DFT results

Q: What does DFT (PBEsol) give for MoP2 (C2/m) (remark: doubtful: it includes the strain energy of another functional's geometry)?
A: The energy of formation is -0.6 eV per atom.

Task: estimate the DFT-LDA result for a freestanding sheet of gallium(II) sulfide (P-6m2, #187) (number of layers: 3).
Answer: cleavage energy 0.2 J/m²

Task: estimate the DFT (PBE) result for the (11-20) surface of zinc silicon nitride (R3m, #160) (9.2 Å slab).
Answer: surface energy 0.9 J/m²

Q: What does DFT (PBEsol) give for the (001) surface of GaAl<sub>2</sub>As<sub>3</sub> (Immm, #71) (22.4 Å slab)?
A: The surface energy is 0.9 J/m².

Q: What does DFT (PBE) give for RuCoNi (P3m1, #156)?
A: The energy of formation is 0.2 eV per atom.

Q: What does HSE06@PBE give for the (110) surface of CsSrCl3 (Cmcm) (4.1 Å film)?
A: The calculated smallest direct gap is 5.462 eV.

Task: estimate the r2SCAN meta-GGA result for ordered In<sub>0.25</sub>Ga<sub>0.5</sub>Al<sub>0.25</sub>As (Cm, #8).
Answer: density 4.992 g/cm³, mean distance to the nearest neighbour 2.476 Å, lattice constant a 15.18 Å, lattice constant b 4.069 Å, lattice constant c 7.068 Å and β of the conventional cell 117.7 °

Task: estimate the DFT-LDA result for 4H-silicon carbide (with -1.6% equibiaxial strain applied parallel to (0001)).
Answer: calculated widest gap near the Fermi level 2.049 eV and calculated gap between filled and empty levels 2.049 eV
In the lab, unstrained SiC (4H, P63mc) shows a band gap of 3.26 eV (300 K).

Q: What does DFT (PBE) give for the (11-20) surface of ordered Mg<sub>0.5</sub>Zn<sub>0.5</sub>O (P3m1, #156) (6.6 Å slab)?
A: The ionization potential is 5.7 eV.

Q: What does DFT (PBEsol) give for neutral interstitial hydrogen (H<sub>i</sub>) in HfSiC<sub>2</sub> (P6<sub>3</sub>mc, #186) (biaxially strained by +0.8% in the (0001) plane (ordered-cell indices), supercell of 32 atoms)?
A: The largest shift of a host atom is 0.837 Å.

Q: What does MS2 give for the (100) surface of lanthanum copper oxytelluride (P4/nmm, #129) (8.3 Å slab)?
A: The calculated band gap is 1.2 eV.
In experiments on bulk LaCuOTe (P4/nmm), the band gap is 2.4 eV (indirect).

Q: What does r2SCAN+SOC give for BaSr3 (Fm-3m)?
A: The density of states within about 0.4 eV of the Fermi level is 1.409 states/eV per atom.

Q: What does DFT (PBEsol) give for the (010) surface of Cu2GeSe3 (Cc) (17.6 Å film)?
A: The ionization potential is 4.9 eV.

Task: estimate the BLYP result for Li<sub>2</sub>NbBiO<sub>6</sub> (R-3, #148).
Answer: calculated band gap 1.3 eV

Task: estimate the r2SCAN meta-GGA result for neutral interstitial selenium (Se<sub>i</sub>) in copper zinc germanium selenide (I-4, #82) (32-site supercell).
Answer: calculated widest gap near the Fermi level 0.453 eV and calculated gap between filled and empty levels 0.000 eV
As measured, undoped Cu2ZnGeSe4 (I-4) has a band gap of 1.38 eV (powder, diffuse reflectance).

Task: estimate the PBE+D3(BJ) result for the (10-10) surface of wurtzite indium phosphide (P6<sub>3</sub>mc, #186) (7.3 Å slab).
Answer: ionization potential 5.2 eV
Experimentally, InP (F-43m) has an ionisation energy of 5.7 eV (photoemission threshold).